Computed values

Within r²SCAN+rVV10, lanthanum molybdenum arsenide (La3MoAs5) in Pnma is found to have a formation energy from the elements of -1.1 eV per atom.

Within r2SCAN meta-GGA, magnesium aluminum tin oxide (MgAl2SnO6) in Pna21 is found to have a formation energy from the elements of -2.8 eV per atom.

Within r2SCAN meta-GGA, Al2Sb3F15 in R3 is found to have a formation energy from the elements of -3.0 eV per atom.

Within r2SCAN meta-GGA, copper carbide (Cu2C) in P21/m is found to have a formation energy from the elements of 0.5 eV per atom.

Within r²SCAN+U, neodymium ferrite in R-3c is found to have a formation energy from the elements of -2.8 eV per atom. Experimentally, NdFeO3 (Pnma) has a formation enthalpy of -1362 kJ/mol (298.15 K).

VMg2Se4F in P63/mmc was studied in r²SCAN+rVV10, where its formation energy from the elements equals -1.3 eV per atom.

Within r2SCAN meta-GGA, Zr3BN5 in P-6 is found to have a formation energy from the elements of -1.3 eV per atom.

Within GGA-PBEsol, cesium rubidium telluride (CsRb5Te3) in Pnma is found to have a formation energy from the elements of -1.0 eV per atom.